Relaxed structures from a DFT study of interstitial Pt in CdS (P63mc)

They can include metastable forms and reference structures, such as a clean host or a free molecule. Learned potentials proposed many of the starting structures, and made any amorphous part.

A periodic cell (Cd24PtS24, charge +3, net moment 1 μB), relaxed in HSE06:
49
Lattice="8.2872 0 -6.7361 -4.1436 7.1769 -6.7361 4.1436 7.1769 6.7361" pbc="T T T"
Pt 4.162 7.322 -12.6
S 4.254 4.642 -7.542
S 1.967 8.321 -7.545
S 6.217 8.478 -7.524
Cd 6.051 12.83 -6.918
Cd 2.244 5.944 -6.779
Cd 4.042 9.496 -6.756
Cd 6.109 6.112 -6.711
Cd -0.114 9.484 -6.656
Cd 4.236 2.268 -6.563
S -2.451 6.313 -4.501
S 6.678 13.449 -4.485
S 8.295 2.337 -4.283
S 2.138 6.059 -4.265
S 6.183 5.986 -4.204
S 4.251 9.538 -4.241
S 0.09 9.585 -4.161
S 4.043 2.402 -4.058
S 8.401 9.511 -4.113
Cd 0.268 4.742 -3.397
Cd 8.26 4.844 -3.44
Cd 3.955 11.818 -3.413
Cd 0.028 11.958 -3.385
Cd 6.139 1.315 -3.287
Cd 4.141 4.82 -3.306
Cd 2.162 8.402 -3.333
Cd 6.303 8.361 -3.316
Cd -1.959 8.523 -3.263
Cd 8.356 11.868 -3.304
Cd 1.976 1.193 -3.248
Cd 10.448 8.327 -3.211
S -0.02 5.149 -0.957
S 4.369 11.875 -0.952
S 8.115 4.678 -0.921
S 4.043 4.7 -0.781
S 6.345 8.302 -0.791
S 2.162 8.456 -0.817
S 0.044 11.931 -0.825
S 1.792 1.114 -0.624
S 10.625 8.268 -0.585
Cd 2.311 12.889 -0.188
Cd -0.021 2.934 -0.042
Cd 6.098 5.927 -0.001
Cd 4.293 9.502 0.007
Cd 2.141 6.113 0.056
Cd 0.072 9.524 0.095
S 6.229 6.03 2.55
S 2.094 5.977 2.59
S 4.119 9.608 2.556

A periodic cell (Cd24PtS24, charge +2), relaxed in HSE06:
49
Lattice="8.2872 0 -6.7361 -4.1436 7.1769 -6.7361 4.1436 7.1769 6.7361" pbc="T T T"
Pt 4.169 7.247 -12.644
Cd 4.238 4.707 -10.035
Cd 6.215 8.528 -10.049
S 2.019 8.303 -7.564
S 4.222 4.594 -7.527
S 6.183 8.363 -7.547
Cd 6.267 12.742 -6.962
Cd 2.213 5.923 -6.761
Cd 4.079 9.525 -6.784
Cd 6.098 6.023 -6.659
Cd -0.108 9.381 -6.724
Cd 4.254 2.214 -6.543
Cd 8.294 2.88 -6.541
S -2.407 6.262 -4.531
S 6.672 13.442 -4.451
S 2.118 6.068 -4.242
S 0.042 9.493 -4.235
S 4.241 9.643 -4.249
S 6.135 6.059 -4.145
S 8.409 9.51 -4.11
S 4.078 2.379 -4.034
S 8.312 2.689 -4.042
Cd 4.126 12.01 -3.526
Cd 0.123 4.876 -3.411
Cd 2.172 8.454 -3.369
Cd 1.933 1.252 -3.266
Cd 6.269 1.375 -3.321
Cd 4.114 4.808 -3.29
Cd 8.256 5.061 -3.266
Cd 6.261 8.443 -3.318
S 0.041 11.593 -1.018
S 4.327 11.931 -0.999
S -0.043 5.051 -0.908
S 4.078 4.65 -0.76
S 8.174 4.777 -0.758
S 6.322 8.341 -0.785
S 2.197 8.368 -0.845
S 1.748 1.062 -0.645
S 10.667 8.242 -0.567
Cd 2.129 12.783 -0.322
Cd 2.126 6.03 0.046
Cd 6.081 5.973 0.033
Cd 4.257 9.565 -0.032
Cd 0.062 9.321 0.093
S 4.111 9.705 2.521
S 2.117 6.059 2.59
S 6.209 6.07 2.572
Cd 4.152 4.71 3.205
Cd 2.217 8.388 3.547

A periodic cell (Cd24PtS24, charge +1, net moment 1 μB), relaxed in HSE06:
49
Lattice="8.2872 0 -6.7361 -4.1436 7.1769 -6.7361 4.1436 7.1769 6.7361" pbc="T T T"
Pt 4.728 7.53 -10.956
Cd 1.958 8.276 -10.108
S 2.039 8.334 -7.598
S 4.106 4.781 -7.542
S 6.274 8.388 -7.349
Cd 4.085 9.528 -6.756
Cd 6.184 5.928 -6.722
Cd 2.011 5.955 -6.749
S 8.129 2.456 -4.371
S -2.105 5.838 -4.384
S 4.151 2.407 -4.259
S 0.194 9.659 -4.292
S 6.099 13.088 -4.262
S 2.053 5.978 -4.218
S 6.208 5.963 -4.198
S 4.178 9.536 -4.232
S 8.307 9.603 -4.13
Cd 0.05 4.752 -3.363
Cd 4.133 4.775 -3.395
Cd 2.168 8.345 -3.362
Cd 6.24 8.357 -3.392
Cd 4.046 11.897 -3.402
Cd 8.284 4.852 -3.332
Cd 8.156 11.972 -3.305
Cd -1.541 8.645 -2.972
S 2.053 1.195 -0.94
S -0.046 4.783 -0.871
S 4.103 4.767 -0.868
S 10.304 8.311 -0.897
S 6.193 8.353 -0.863
S -0.067 11.925 -0.924
S 4.116 11.931 -0.883
S 8.241 4.728 -0.848
S 2.04 8.358 -0.843
Cd -0.053 2.345 -0.197
Cd 2.013 13.142 -0.219
Cd 4.104 2.369 -0.093
Cd 10.316 5.937 -0.055
Cd 2.038 5.959 -0.054
Cd 6.174 5.963 -0.06
Cd 4.128 9.546 -0.052
Cd 8.266 9.539 -0.055
Cd 0.085 9.632 0.114
S 2.039 5.967 2.478
S 6.214 6.019 2.471
S 4.119 9.581 2.484
Cd 4.151 4.87 3.287
Cd 2.082 8.354 3.319
Cd 6.218 8.41 3.261

A periodic cell (Cd24PtS24), relaxed in HSE06:
49
Lattice="8.2872 0 -6.7361 -4.1436 7.1769 -6.7361 4.1436 7.1769 6.7361" pbc="T T T"
Pt 4.78 7.567 -11.028
Cd 4.023 4.87 -10.051
Cd 2.007 8.249 -10.115
S 2.041 8.329 -7.589
S 4.107 4.78 -7.537
S 6.299 8.383 -7.373
Cd 4.108 9.516 -6.782
Cd 2.01 5.948 -6.744
Cd 6.199 5.925 -6.728
Cd 8.363 9.644 -6.606
S 8.009 2.493 -4.356
S -2.12 5.736 -4.373
S 4.133 2.376 -4.255
S 0.22 9.675 -4.285
S 6.061 13.067 -4.272
S 2.071 5.964 -4.211
S 6.222 5.956 -4.197
S 4.171 9.524 -4.245
S 8.269 9.614 -4.117
Cd 4.156 4.743 -3.411
Cd 0.012 4.798 -3.364
Cd 2.168 8.332 -3.361
Cd 6.233 8.342 -3.394
Cd 4.028 11.887 -3.407
Cd 8.309 4.798 -3.349
Cd -1.568 8.613 -3.041
S 2.069 1.204 -0.96
S -0.03 4.764 -0.865
S 4.108 4.769 -0.874
S 10.317 8.321 -0.904
S 6.187 8.356 -0.858
S -0.052 11.936 -0.92
S 4.104 11.942 -0.889
S 8.254 4.731 -0.849
S 2.038 8.362 -0.837
Cd -0.023 2.319 -0.111
Cd 4.11 2.368 -0.082
Cd 6.185 5.959 -0.064
Cd 2.013 13.178 -0.138
Cd 2.036 5.955 -0.047
Cd 10.333 5.953 -0.049
Cd 8.277 9.538 -0.045
Cd 4.123 9.563 -0.044
S 2.043 5.997 2.485
S 6.2 6.017 2.465
S 4.112 9.601 2.483
Cd 6.193 8.415 3.25
Cd 4.14 4.876 3.299
Cd 2.062 8.395 3.314

A periodic cell (Cd24PtS24, charge +4), relaxed in HSE06:
49
Lattice="8.2872 0 -6.7361 -4.1436 7.1769 -6.7361 4.1436 7.1769 6.7361" pbc="T T T"
Pt 4.151 7.179 -12.646
S 1.881 8.29 -7.552
S 4.303 4.658 -7.544
S 6.24 8.58 -7.547
Cd 5.799 12.812 -6.855
Cd 8.202 2.925 -6.848
Cd -1.563 5.794 -6.848
Cd 2.283 5.926 -6.78
Cd 6.147 6.196 -6.778
Cd 3.986 9.403 -6.778
Cd 4.224 2.275 -6.592
Cd -0.129 9.56 -6.59
Cd 8.346 9.694 -6.592
S 8.255 1.931 -4.509
S -2.444 6.252 -4.51
S 6.646 13.355 -4.515
S 6.119 5.979 -4.272
S 2.105 6.073 -4.275
S 4.206 9.492 -4.272
S 4.024 2.39 -4.089
S 8.364 9.469 -4.088
S 0.071 9.683 -4.088
Cd 0.289 4.687 -3.42
Cd 8.221 5.08 -3.419
Cd 3.898 11.752 -3.417
Cd 6.058 1.235 -3.292
Cd 4.1 4.801 -3.329
Cd 6.238 8.338 -3.321
Cd 2.114 8.404 -3.315
Cd -1.943 8.496 -3.288
Cd 8.338 11.805 -3.285
Cd 1.989 1.176 -3.234
Cd 10.431 8.299 -3.237
Cd 0.03 12.054 -3.236
S 7.984 4.582 -0.99
S -0.028 5.143 -0.992
S 4.462 11.795 -0.993
S 3.973 4.721 -0.809
S 6.353 8.258 -0.803
S 2.101 8.541 -0.798
S 1.784 1.074 -0.608
S 10.613 8.181 -0.608
S 0.037 12.275 -0.611
Cd 6.025 5.901 0.01
Cd 2.094 6.172 0.017
Cd 4.303 9.44 0.018
S 2.096 5.949 2.559
S 6.221 6.018 2.555
S 4.116 9.557 2.561

A periodic cell (Cd24PtS24, charge +2, net moment 2 μB), relaxed in HSE06:
49
Lattice="8.2872 0 -6.7361 -4.1436 7.1769 -6.7361 4.1436 7.1769 6.7361" pbc="T T T"
Pt 4.154 7.183 -10.962
S 4.131 4.759 -7.467
S 2.052 8.383 -7.472
S 6.233 8.374 -7.47
Cd 2.056 5.978 -6.708
Cd 6.212 5.967 -6.709
Cd 4.144 9.57 -6.713
S 8.298 2.313 -4.275
S -2.132 6.031 -4.275
S 6.297 13.203 -4.276
S 4.087 2.439 -4.217
S 6.217 5.936 -4.187
S 2.046 6.025 -4.186
S 8.296 9.501 -4.216
S 0.078 9.611 -4.217
S 4.204 9.594 -4.19
Cd 4.11 4.823 -3.354
Cd 6.223 8.322 -3.356
Cd 2.137 8.409 -3.355
Cd 0.104 4.735 -3.306
Cd 8.306 4.888 -3.307
Cd 4.066 11.923 -3.31
Cd 5.99 1.324 -3.176
Cd -1.827 8.504 -3.172
Cd 8.296 11.705 -3.171
S 2.07 1.207 -0.88
S 10.338 8.36 -0.877
S 0.011 11.945 -0.88
S -0.022 4.79 -0.822
S 4.129 4.786 -0.836
S 8.279 4.761 -0.822
S 2.076 8.371 -0.837
S 6.21 8.356 -0.837
S 4.158 11.962 -0.822
Cd -0.019 2.373 -0.135
Cd 10.372 5.965 -0.136
Cd 2.066 13.168 -0.136
Cd 4.09 2.416 -0.006
Cd 2.068 5.986 -0.029
Cd 6.196 5.971 -0.03
Cd 8.28 9.504 -0.005
Cd 0.048 9.591 -0.003
Cd 4.148 9.551 -0.03
S 2.088 5.934 2.508
S 6.271 6.017 2.507
S 4.104 9.598 2.507
Cd 4.202 4.828 3.329
Cd 2.093 8.32 3.333
Cd 6.169 8.4 3.331

A periodic cell (Cd24PtS24, charge +4), relaxed in DD-RSH-CAM with forces of up to 0.26 eV/Å left:
49
Lattice="8.2872 0 -6.7361 -4.1436 7.1769 -6.7361 4.1436 7.1769 6.7361" pbc="T T T"
Pt 4.149 7.178 -12.662
S 4.308 4.658 -7.541
S 1.878 8.286 -7.548
S 6.239 8.584 -7.543
Cd 8.201 2.923 -6.865
Cd -1.564 5.795 -6.863
Cd 5.8 12.813 -6.868
Cd 2.29 5.926 -6.778
Cd 6.144 6.201 -6.776
Cd 3.984 9.398 -6.776
Cd 4.213 2.284 -6.588
Cd -0.117 9.564 -6.587
Cd 8.344 9.681 -6.588
S 8.257 1.921 -4.52
S -2.455 6.254 -4.52
S 6.653 13.362 -4.525
S 6.116 5.977 -4.272
S 2.106 6.076 -4.275
S 4.208 9.489 -4.272
S 4.024 2.388 -4.084
S 8.364 9.469 -4.083
S 0.069 9.683 -4.083
Cd 0.287 4.697 -3.416
Cd 8.215 5.072 -3.416
Cd 3.909 11.75 -3.413
Cd 6.063 1.234 -3.288
Cd 4.095 4.801 -3.329
Cd 6.239 8.334 -3.322
Cd 2.114 8.407 -3.316
Cd -1.948 8.493 -3.284
Cd 8.336 11.81 -3.281
Cd 1.984 1.177 -3.237
Cd 10.431 8.296 -3.24
Cd 0.032 12.056 -3.239
S 7.972 4.571 -0.987
S -0.031 5.16 -0.989
S 4.479 11.791 -0.99
S 3.974 4.718 -0.809
S 6.356 8.26 -0.803
S 2.098 8.542 -0.798
S 1.794 1.079 -0.599
S 10.603 8.186 -0.599
S 0.039 12.264 -0.601
Cd 6.024 5.902 0.009
Cd 2.096 6.173 0.017
Cd 4.302 9.44 0.017
S 2.093 5.945 2.561
S 6.227 6.018 2.557
S 4.113 9.562 2.562

A periodic cell (Cd24PtS24, charge +3, net moment 1 μB), relaxed in DD-RSH-CAM with forces of up to 0.10 eV/Å left:
49
Lattice="8.2872 0 -6.7361 -4.1436 7.1769 -6.7361 4.1436 7.1769 6.7361" pbc="T T T"
Pt 4.162 7.315 -12.588
S 4.259 4.638 -7.543
S 1.962 8.318 -7.546
S 6.216 8.482 -7.524
Cd 6.04 12.829 -6.921
Cd 2.248 5.942 -6.779
Cd 4.038 9.494 -6.756
Cd 6.109 6.114 -6.711
Cd -0.12 9.478 -6.657
Cd 4.241 2.264 -6.563
S -2.449 6.31 -4.506
S 6.675 13.447 -4.49
S 8.296 2.33 -4.293
S 2.136 6.057 -4.265
S 6.185 5.985 -4.203
S 4.253 9.54 -4.24
S 0.09 9.586 -4.162
S 4.04 2.4 -4.056
S 8.404 9.512 -4.113
Cd 0.251 4.754 -3.406
Cd 8.259 4.835 -3.444
Cd 3.974 11.828 -3.423
Cd 0.029 11.96 -3.379
Cd 6.141 1.317 -3.289
Cd 4.14 4.82 -3.306
Cd 2.163 8.401 -3.334
Cd 6.304 8.361 -3.317
Cd -1.96 8.523 -3.266
Cd 8.355 11.869 -3.306
Cd 1.972 1.193 -3.243
Cd 10.448 8.327 -3.205
S -0.021 5.159 -0.962
S 4.382 11.87 -0.959
S 8.103 4.674 -0.925
S 4.039 4.696 -0.779
S 6.349 8.301 -0.79
S 2.163 8.46 -0.817
S 0.045 11.948 -0.814
S 1.779 1.106 -0.616
S 10.637 8.261 -0.575
Cd 2.323 12.889 -0.192
Cd -0.021 2.939 -0.047
Cd 6.094 5.927 0.002
Cd 4.296 9.502 0.009
Cd 2.139 6.116 0.058
Cd 0.072 9.532 0.093
S 2.094 5.978 2.595
S 6.23 6.032 2.554
S 4.116 9.61 2.56

A periodic cell (Cd24PtS24, charge +2), relaxed in DD-RSH-CAM:
49
Lattice="8.2872 0 -6.7361 -4.1436 7.1769 -6.7361 4.1436 7.1769 6.7361" pbc="T T T"
Pt 4.171 7.242 -12.633
Cd 6.216 8.525 -10.052
Cd 4.239 4.704 -10.036
S 2.016 8.295 -7.567
S 4.23 4.585 -7.526
S 6.182 8.367 -7.548
Cd 6.257 12.744 -6.961
Cd 2.219 5.916 -6.759
Cd 4.073 9.523 -6.784
Cd 6.099 6.027 -6.659
Cd -0.111 9.374 -6.728
Cd 8.295 2.884 -6.553
Cd 4.257 2.207 -6.54
S -2.4 6.253 -4.534
S 6.668 13.433 -4.451
S 4.242 9.65 -4.251
S 2.115 6.067 -4.242
S 0.043 9.49 -4.236
S 6.13 6.059 -4.144
S 8.412 9.507 -4.109
S 4.074 2.376 -4.028
S 8.313 2.688 -4.05
Cd 4.156 12.028 -3.545
Cd 0.094 4.897 -3.427
Cd 2.176 8.454 -3.371
Cd 1.927 1.254 -3.259
Cd 6.269 1.373 -3.324
Cd 4.109 4.807 -3.287
Cd 8.253 5.061 -3.265
Cd 6.259 8.445 -3.319
S 0.042 11.604 -1.013
S 4.341 11.927 -1.012
S -0.045 5.061 -0.918
S 4.069 4.645 -0.755
S 8.161 4.775 -0.757
S 6.325 8.337 -0.785
S 2.201 8.372 -0.845
S 1.741 1.055 -0.635
S 10.674 8.235 -0.553
Cd 2.143 12.784 -0.326
Cd 2.122 6.035 0.047
Cd 6.072 5.972 0.04
Cd 4.263 9.567 -0.03
Cd 0.064 9.325 0.09
S 4.108 9.713 2.524
S 2.116 6.06 2.596
S 6.213 6.071 2.581
Cd 4.154 4.708 3.206
Cd 2.219 8.39 3.556

A periodic cell (Cd24PtS24, charge +1, net moment 1 μB), relaxed in DD-RSH-CAM with forces of up to 0.12 eV/Å left:
49
Lattice="8.2872 0 -6.7361 -4.1436 7.1769 -6.7361 4.1436 7.1769 6.7361" pbc="T T T"
Pt 4.725 7.528 -10.977
Cd 1.949 8.289 -10.11
S 2.041 8.333 -7.599
S 4.105 4.783 -7.541
S 6.274 8.387 -7.352
Cd 4.085 9.528 -6.755
Cd 6.184 5.929 -6.719
Cd 2.01 5.954 -6.747
S 8.139 2.456 -4.363
S -2.099 5.847 -4.375
S 4.142 2.413 -4.262
S 0.191 9.656 -4.294
S 6.109 13.094 -4.255
S 2.052 5.979 -4.216
S 6.208 5.962 -4.197
S 4.179 9.537 -4.232
S 8.307 9.593 -4.129
Cd 0.051 4.751 -3.364
Cd 4.132 4.777 -3.395
Cd 2.169 8.346 -3.364
Cd 6.239 8.355 -3.392
Cd 4.051 11.9 -3.404
Cd 8.283 4.853 -3.333
Cd 8.163 11.959 -3.305
Cd -1.549 8.64 -2.979
S 2.05 1.194 -0.937
S -0.047 4.786 -0.872
S 4.103 4.767 -0.867
S 10.306 8.309 -0.895
S 6.192 8.353 -0.863
S -0.068 11.924 -0.925
S 4.116 11.93 -0.883
S 8.24 4.727 -0.847
S 2.037 8.359 -0.844
Cd -0.054 2.35 -0.195
Cd 2.015 13.139 -0.216
Cd 4.104 2.368 -0.095
Cd 10.315 5.935 -0.052
Cd 2.038 5.96 -0.055
Cd 6.174 5.963 -0.06
Cd 4.127 9.545 -0.052
Cd 8.267 9.54 -0.058
Cd 0.084 9.632 0.117
S 2.039 5.965 2.478
S 6.217 6.019 2.472
S 4.119 9.581 2.484
Cd 4.152 4.87 3.284
Cd 2.084 8.351 3.32
Cd 6.216 8.41 3.262

A periodic cell (Cd24PtS24), relaxed in DD-RSH-CAM with forces of up to 0.12 eV/Å left:
49
Lattice="8.2872 0 -6.7361 -4.1436 7.1769 -6.7361 4.1436 7.1769 6.7361" pbc="T T T"
Pt 4.784 7.57 -11.049
Cd 4.027 4.867 -10.052
Cd 2.007 8.254 -10.117
S 2.041 8.328 -7.59
S 4.106 4.781 -7.536
S 6.301 8.383 -7.374
Cd 4.109 9.515 -6.783
Cd 2.009 5.948 -6.742
Cd 6.199 5.925 -6.727
Cd 8.363 9.645 -6.602
S -2.118 5.743 -4.364
S 4.132 2.378 -4.256
S 8.016 2.491 -4.348
S 0.216 9.672 -4.285
S 6.065 13.069 -4.267
S 2.07 5.964 -4.208
S 6.221 5.957 -4.197
S 4.173 9.524 -4.246
S 8.269 9.613 -4.113
Cd 4.156 4.744 -3.412
Cd 0.01 4.795 -3.366
Cd 2.168 8.332 -3.362
Cd 6.232 8.342 -3.394
Cd 4.03 11.888 -3.408
Cd 8.306 4.798 -3.35
Cd -1.58 8.606 -3.048
S 2.066 1.203 -0.958
S -0.03 4.766 -0.866
S 4.108 4.769 -0.874
S 10.32 8.32 -0.903
S 6.187 8.357 -0.857
S -0.052 11.936 -0.921
S 4.104 11.941 -0.888
S 8.255 4.731 -0.849
S 2.035 8.362 -0.838
Cd -0.024 2.324 -0.108
Cd 4.109 2.367 -0.083
Cd 6.185 5.958 -0.065
Cd 2.015 13.175 -0.134
Cd 2.036 5.956 -0.047
Cd 10.333 5.952 -0.047
Cd 8.278 9.538 -0.047
Cd 4.121 9.563 -0.045
S 2.042 5.996 2.485
S 6.2 6.018 2.464
S 4.112 9.599 2.483
Cd 4.14 4.876 3.296
Cd 2.062 8.394 3.314
Cd 6.193 8.414 3.25

A periodic cell (Cd24PtS24, charge +2, net moment 2 μB), relaxed in DD-RSH-CAM with forces of up to 0.13 eV/Å left:
49
Lattice="8.2872 0 -6.7361 -4.1436 7.1769 -6.7361 4.1436 7.1769 6.7361" pbc="T T T"
Pt 4.155 7.183 -10.983
S 4.132 4.761 -7.468
S 2.053 8.382 -7.473
S 6.232 8.373 -7.471
Cd 2.056 5.977 -6.705
Cd 6.212 5.967 -6.707
Cd 4.144 9.57 -6.711
S 8.298 2.307 -4.268
S -2.137 6.033 -4.267
S 6.303 13.206 -4.269
S 4.08 2.443 -4.218
S 6.218 5.933 -4.185
S 2.043 6.026 -4.184
S 8.296 9.492 -4.217
S 0.084 9.615 -4.219
S 4.206 9.596 -4.188
Cd 4.108 4.826 -3.355
Cd 6.222 8.319 -3.357
Cd 2.139 8.409 -3.356
Cd 0.097 4.739 -3.309
Cd 8.306 4.88 -3.31
Cd 4.072 11.927 -3.312
Cd 5.984 1.328 -3.178
Cd -1.821 8.507 -3.174
Cd 8.296 11.698 -3.172
S 2.069 1.206 -0.877
S 10.34 8.359 -0.875
S 0.011 11.947 -0.878
S -0.022 4.793 -0.822
S 4.129 4.785 -0.836
S 8.277 4.759 -0.823
S 2.076 8.371 -0.837
S 6.21 8.356 -0.838
S 4.161 11.961 -0.823
Cd -0.019 2.378 -0.134
Cd 10.368 5.963 -0.135
Cd 2.07 13.165 -0.135
Cd 4.091 2.416 -0.006
Cd 2.068 5.986 -0.028
Cd 6.196 5.971 -0.03
Cd 8.279 9.505 -0.005
Cd 0.047 9.59 -0.004
Cd 4.148 9.551 -0.029
S 2.087 5.931 2.509
S 6.274 6.018 2.507
S 4.103 9.6 2.508
Cd 4.203 4.83 3.329
Cd 2.094 8.317 3.332
Cd 6.166 8.4 3.33

A periodic cell (Cd24PtS24, charge +1, atomic moments summing to 0.8 μB), relaxed in r2SCAN+rVV10:
49
Lattice="8.2872 0 -6.7361 -4.1436 7.1769 -6.7361 4.1436 7.1769 6.7361" pbc="T T T"
Cd 2.041 8.321 -10.093
S 4.149 4.761 -7.59
S 2.045 8.356 -7.567
S 6.148 8.382 -7.607
Cd 2.07 5.962 -6.765
Cd 4.106 9.587 -6.761
Cd 4.091 2.415 -6.726
Cd 6.139 6.046 -6.728
Cd 0.049 9.602 -6.692
Cd 6.317 13.053 -6.673
Cd 8.261 2.984 -6.339
S 4.161 2.352 -4.232
S -2.087 5.938 -4.236
S 2.079 5.942 -4.238
S 6.222 5.95 -4.209
S -0.024 9.507 -4.206
S 4.14 9.547 -4.232
S 8.28 9.533 -4.247
S 6.232 13.126 -4.174
S 8.269 2.454 -3.967
Cd 0.002 4.741 -3.466
Cd 4.144 4.747 -3.427
Cd -2.078 8.302 -3.394
Cd 2.081 8.332 -3.43
Cd 6.207 8.353 -3.42
Cd -0.014 11.909 -3.42
Cd 4.131 11.933 -3.419
Cd 8.299 11.901 -3.384
Cd 8.302 4.896 -3.248
S 2.211 1.102 -1.006
S 10.237 8.274 -1.02
S 4.146 4.745 -0.897
S -0.021 5 -0.933
S 2.121 8.386 -0.9
S 6.237 8.357 -0.886
S -0.002 11.782 -0.894
S 4.14 11.989 -0.887
Pt 0.006 0.67 -0.844
S 8.322 4.828 -0.753
Cd 2.146 6.026 -0.081
Cd 6.191 5.976 -0.054
Cd 4.181 9.598 -0.11
Cd -0.008 9.412 -0.03
Cd 2.022 13.022 -0.011
S 2.075 5.905 2.443
S 4.154 9.558 2.423
S 6.192 5.899 2.468
Cd 2.097 8.314 3.151
Cd 6.196 8.301 3.174
